Computed values

Calculations on NiPdRu2SiGe3 (space group No. 1) (P1 order with 17% unlike pairs) with HSE06 (remark: doubtful: it includes the strain energy of another functional's geometry) yield a ΔEf of -0.49 eV/atom. With r2SCAN, we obtain for Ba4SbTe2I (space group No. 139) a hole eff. mass (directional harmonic avg.) of 0.439 m_e, a G_VRH of 15.95 GPa, a Young's modulus E in the Hill approximation of 40.05 GPa, a C11 of 69.04 GPa and a C12 of 8.24 GPa. Calculations on Ti2ZrHfTe8 (space group No. 10) with GAM yield a calculated Eg of 0.00 eV. As measured, unstrained NbAlSr2O6 (Fm-3m) has a = 7.779 Å (295 K, X-ray powder diffraction). Calculations on double perovskite NbAlSr2O6 (+3.6% uniaxial strain along [111]) with HSE06 yield a unit-cell edge length a of 7.827 Å, a mass density of 5.425 g cm⁻³, a mean distance to the closest neighbouring atom of 2.096 Å, a minimum first-shell distance around Sr of 2.727 Å, a distance from Sr to its farthest first-shell neighbor of 2.829 Å and an average lateral strain of -0.738 %. With r2SCAN, we obtain for AlGa6BN4As4 (space group No. 1) a volume per atom of 15.6 Å³ per atom. With HSEsol, we obtain for IrN2 (space group P21/c) (-2.25% biaxial strain in the (100) plane, other dimensions held) a calculated smallest direct gap of 1.826 eV. Calculations on NiFr2H4 (space group No. 139) (on the lattice of Fr2PtH4) with r2SCAN+rVV10 yield a calculated smallest direct gap of 1.228 eV. Calculations on IrBaGe (space group No. 129) with AM05 yield a density of electronic states g(E) within roughly 0.2 eV on either side of the Fermi level of 0.689 states/eV per atom.